DFT results

Mg2Ag6Sn (space group C2/m); r2SCAN; plasma frequency: 6.32 eV; rms Fermi velocity: 10.7 ×10⁵ m/s; resistivity times mean free path: 13.5 ×10⁻¹⁶ Ω m²; lowest plasma frequency: 6.02 eV; highest plasma frequency: 6.68 eV; resistivity times mean free path along best axis: 12.7 ×10⁻¹⁶ Ω m²
Cu3MnSe4 (space group P-43m); HSE06; calculated band gap: 0.00 eV
ScPtCuAl (space group F-43m); r2SCAN; states at the Fermi level per eV per atom of its element (Sc 3d): 0.68; states at the Fermi level per eV per atom of its element (Pt 5d): 0.21; states at the Fermi level per eV per atom of its element (Cu 3d): 0.15; states at the Fermi level per eV per atom of its element (Al 3p): 0.42
Zr2V6Sb9 (space group P4/nmm); r2SCAN; net magnetic moment: 0.00 μB per atom
MgCoSi2O6 (space group C2/c); r²SCAN+U; largest spin moment within a sphere: 2.62 μB
MnSiB (space group P21/m); r2SCAN; largest spin moment within a sphere: 0.58 μB
LaZn2Ga4 (space group Cmmm); r2SCAN; states at the Fermi level per eV per atom of its element (La 5d): 0.52; states at the Fermi level per eV per atom of its element (La 4f): 0.14; states at the Fermi level per eV per atom of its element (Zn 3d): 0.013; states at the Fermi level per eV per atom of its element (Ga 4s): 0.076; states at the Fermi level per eV per atom of its element (Ga 4p): 0.29
BaSr5S6 (space group C2/m); r²SCAN+rVV10; distance to the next valence band: 0.00 eV
SnTe3 (space group P4/nmm); r²SCAN+rVV10; volume: 31.6 Å³ per atom
Cs4PtS (space group P4/mmm); r2SCAN; distance to the next valence band: 0.00 eV
lead orthoarsenate (Pb3(AsO4)2) (space group R-3m); r2SCAN; hole mass (in the ab plane): 2.6 m_e; hole mass (along c): 1.3 m_e
bismuth sulphide (Bi2S3) (space group R-3c); r²SCAN+rVV10; shear modulus: 10.9 GPa; Young's modulus: 30.7 GPa; Poisson ratio: 0.41; density: 6.24 g/cm³; hydrostatic bulk modulus: 57.9 GPa; universal anisotropy index: 1.4 [expt.: Bi2S3 (Pnma): Young's modulus 41.5 GPa, bulk modulus 36.6 GPa; Bi2S3 (orthorhombic, Pnma): density 6.78 g/cm³ (298 K)]
YCu4Au3O12 (space group Im-3); r2SCAN; energy above hull: 0.0 meV/atom; cohesive energy: 4.10 eV/atom; density: 9.06 g/cm³; formation energy with spin-orbit coupling: -0.908 eV/atom
PbEuI4 (space group P2/m); r²SCAN+rVV10 shifted to the HSE06 gap; refractive index at 589 nm (nearly perpendicular to the bc plane): 2.11; refractive index at 589 nm (at 4° from c): 2.16; refractive index at 589 nm (along b): 2.18
γ-platinum dibismuthide; r²SCAN+rVV10; mean Bader charge (Pt): -0.84 e; mean Bader charge (Bi): 0.42 e
NaAgZrTe3 (space group P21/m); r²SCAN+rVV10; distance to the next valence band: 0.18 eV